We ran PET-OMat-S (machine-learned potential) on Au2ZnGeTe4 [I-4] and found that its formation enthalpy is -0.16 eV/atom.
When ordered Ta0.5Nb0.5N [Pmm2] (2/2 SL) is calculated with SCAN+rVV10 (remark: doubtful: it includes the strain energy of another functional's geometry), the formation enthalpy is -1.39 eV/atom.
When Ta2V2GeSi [P4mm] is calculated with r²SCAN, the formation enthalpy is -0.53 eV/atom.
We ran HSE on NiPdAl [P4/mbm] (1/1 SL) and found that its formation enthalpy is -0.50 eV/atom.
We ran PET-MAD-S 1.6+D3(BJ) (machine-learned potential) on ZrCl2Br2 [P2/c] and found that its formation enthalpy is -2.00 eV/atom.
We ran r²SCAN+D3(BJ)-ATM on AuIn4Sb [R-3m] and found that its formation enthalpy is -0.12 eV/atom.
When CuAl2Ru2 [P2/c] (2/2 SL) is calculated with OFR2 (remark: doubtful: it includes the strain energy of another functional's geometry), the formation enthalpy is -0.22 eV/atom.
We ran BEEF-vdW on Y3TiO [Pm-3m] (remark: doubtful: it includes the strain energy of another functional's geometry) and found that its formation enthalpy is -1.03 eV/atom.
We ran PET-MAD-S 1.6 (machine-learned potential) on Au4In4BiSb [P-3m1] (2/2 SL) and found that its formation enthalpy is -0.15 eV/atom.
We ran vdW-DF2 on BaSrMg4Cu2In2 [P4mm] (1 + 1 superlattice) (remark: doubtful: it includes the strain energy of another functional's geometry) and found that its formation enthalpy is -0.22 eV/atom.
When LaCmBr3Cl3 [P-6] (1/1 SL) is calculated with r²SCAN (remark: doubtful: it includes the strain energy of another functional's geometry), the formation enthalpy is -2.48 eV/atom.
When lautite (CuAsS) [Pnma] is calculated with HSE (remark: doubtful: it includes the strain energy of another functional's geometry), the formation enthalpy is -0.26 eV/atom. As measured, it has a formation enthalpy of -64.11 kJ/mol, or -0.2215 eV/atom (298 K, EMF with Cu+ solid electrolyte).